Computed values

Q: What does PET-OMat-S (machine-learned potential) give for tetragonal Y2PtAg in P4/mmm, no. 123?
A: The elastic constant C44 is 34.87 GPa, the Poisson's ratio (Hill average) is 0.332, the longitudinal speed of sound in a polycrystal is 3.724 km/s, the transverse speed of sound in a polycrystal is 1.869 km/s and the elastic Debye temperature is 220.2 K.

Q: What does GGA-PBEsol give for tetragonal ScIn3 in I4/mmm, no. 139?
A: The resistivity from phonons at 300 K (in the basal plane) is 15.79 μΩ cm, the resistivity from phonons at 300 K (along c) is 13.86 μΩ cm, the electron-phonon coupling constant λ is 0.401 and the electrons' mean free path at 300 K is 7.574 nm.

Task: estimate the PET-MAD-S 1.6 (machine-learned potential) result for tetragonal Rb2SrCdAs2 in P-4m2, no. 115.
Answer: elastic constant C44 9.49 GPa, Poisson's ratio (Hill average) 0.268, longitudinal speed of sound in a polycrystal 3.114 km/s, transverse speed of sound in a polycrystal 1.754 km/s and elastic Debye temperature 179.7 K

Q: What does mBEEF give for rhombohedral TiTa4 in R-3m, no. 166 (ε_biax = -1.2% in the (0001) plane)?
A: The density of states within about 0.2 eV of the Fermi level is 1.473 states/eV per atom, the energy relative to the unstrained cell is 4.569 meV/atom and the mean in-plane stress, positive in tension is -3.098 GPa.

Task: estimate the GGA-PBEsol result for tetragonal Mg8Sr3Er in P-4m2, no. 115 (remark: doubtful: the run may have ended in a false, metastable or unconverged electronic or spin state).
Answer: density of states within about 0.4 eV of the Fermi level 1.228 states/eV per atom, spin polarisation near the Fermi level -39.13 %, largest spin moment on one atom 2.392 μB and energy of mixing from Mg2Sr and Mg2Er in the Fd-3m structure 14.50 meV/atom

Q: What does GGA-PBEsol give for trigonal Ca3Al3Si2NbO14 in P321, no. 150?
A: The mean electronic relative permittivity is 3.415, the long-wavelength refractive index (mean over directions) is 1.848 and the birefringence (extraordinary less ordinary index) is 0.068.

Q: What does optPBE-vdW give for tetragonal HfTa2W3C6 in P4/mmm, no. 123 (using the HfTa2Nb3C6 cell parameters)?
A: The theoretical band gap is 0.00 eV.

Q: What does GGA-PBEsol give for tetragonal ZnAl2SnAs4 in I-42m, no. 121?
A: The elastic Debye temperature is 318.5 K.

Q: What does GGA-PBEsol give for rhombohedral Al4N2PAs in R3m, no. 160 (remark: without LO-TO splitting)?
A: The highest zone-center phonon frequency is 688 cm-1.

Task: estimate the rSCAN result for triclinic Mg2Hg4Se3S3 in P1, no. 1.
Answer: hole mass (harmonic mean over directions) 0.217 m_e

Task: estimate the r2SCAN+D3(BJ) result for β-GaSe in P63/mmc (at 1 GPa).
Answer: volume 23.8 Å³/atom
In experiments on GaSe (P63/mmc) at ambient pressure, the volume is 24.24 Å³/atom (diffraction).

Q: What does GGA-PBEsol give for rhombohedral LiIrSe2 in R-3m, no. 166?
A: The lowest optical phonon at the zone centre (negative if imaginary) is 103.0 cm⁻¹.

Task: estimate the r²SCAN result for BaCu2GeS4 in P3121 (+0.8% biaxial strain in the (0001) plane) (remark: without LO-TO splitting).
Answer: highest zone-center phonon frequency 385 cm-1

Q: What does HLE17 give for tetragonal HfGeSe4 in I4_1/a, no. 88?
A: The theoretical band gap is 0.00 eV.

Task: estimate the GGA-PBEsol result for HfRu2Si in Fm-3m.
Answer: volume 14.3 Å³/atom

Task: estimate the r²SCAN result for tetragonal Cs2SrF4 in I4/mmm, no. 139 (+1% biaxial strain in (001), no Poisson relaxation).
Answer: lowest optical phonon at the zone centre (negative if imaginary) 25.27 cm⁻¹, mean electronic relative permittivity 2.138, long-wavelength refractive index (mean over directions) 1.462 and birefringence (extraordinary less ordinary index) 0.015